DFT results

Within MS-B86bl, IrSrSi in P4/nmm, #129 is found to have an enthalpy of formation of -0.68 eV atom⁻¹.
InSe in C2/m, #12 was studied in LDA, where its enthalpy of formation equals -0.48 eV atom⁻¹. In experiments on InSe (phase not stated), the formation enthalpy is -120 kJ/mol.
LaZnSi in P4/nmm was studied in r2SCAN, where its volume per atom equals 23.1 Å^3/atom.
Within PET-OMAD-S (machine-learned potential), tetragonal zircon BiVO4 in I41/amd (+1.5% biaxial strain in the (001) plane) (remark: without LO-TO splitting) is found to have a maximum zone-center phonon frequency (no LO-TO splitting) of 836 cm-1. In experiments on unstrained BiVO4 (I41/amd), the highest zone-centre phonon is 858 cm⁻¹ (Raman).
Al$_{2}$In$_{2}$SbAs$_{3}$ in P$\bar{4}$m2, #115 was studied in SCAN0, where its calculated min. direct gap equals 1.897 eV.
Within RPA@r²SCAN, Ti$_{2}$NbC$_{2}$N in Amm2, #38 (remark: doubtful: it includes the strain energy of another functional's geometry) is found to have an enthalpy of formation of -0.54 eV atom⁻¹.
Within r2SCAN, Zn$_{5}$MgSSe$_{5}$ in Cm, #8 is found to have a calculated min. direct gap of 1.869 eV.
HgCdMg$_{2}$SSe$_{3}$ in Amm2, #38 was studied in r2SCAN, where its enthalpy of formation equals -1.00 eV atom⁻¹.
ZrY$_{2}$MgN$_{4}$ in I$\bar{4}$2m, #121 was studied in PBE0 (remark: without LO-TO splitting), where its maximum zone-center phonon frequency (no LO-TO splitting) equals 690 cm-1.
LiCsH$_{2}$ in R3m, #160 was studied in MACE-MPA-0 (machine-learned potential), where its volume per atom equals 18.8 Å^3/atom.
Within HSE06, In$_{2}$Sc$_{2}$BN$_{5}$ in R3m, #160 is found to have a calculated band-gap energy of 2.51 eV.
ZnHf$_{4}$C$_{2}$P in P$\bar{6}$m2, #187 was studied in AM05, where its calculated band-gap energy equals 0.00 eV.